Simulation summary

LDA+SOC run on LaCu5 (F-43m) finished: ΔHf = -0.1 eV per atom; vs measured: LaCu5 (P6/mmm): formation enthalpy -75.7 kJ/mol (298 K)
optB88-vdW run on MoTe2 (P-6m2) (remark: doubtful: it includes the strain energy of another functional's geometry) finished: ΔHf = -0.2 eV per atom; vs measured: MoTe2 (P21/m): formation enthalpy -84 kJ/mol (powder, 298.15 K, quoted from O'Hare and Hope)
r2SCAN+SOC run on Ba2Pd4AuBi3 (P-4m2) finished: ΔHf = -0.6 eV per atom
PBEsol run on LaZnGa (Ima2) finished: ΔHf = -0.5 eV per atom
PET-MAD-S 1.6 (machine-learned potential) run on Zr3TiHf2Ge4 (Amm2) finished: ΔHf = -0.8 eV per atom
PET-OMat-S (machine-learned potential) run on Mo4Ru5Al (P4/mmm) finished: ΔHf = -0.1 eV per atom
TM run on ZrAg3 (Pm-3m) finished: ΔHf = 0.2 eV per atom
HSE06 run on W5VN6 (P3m1) finished: ΔHf = -0.1 eV per atom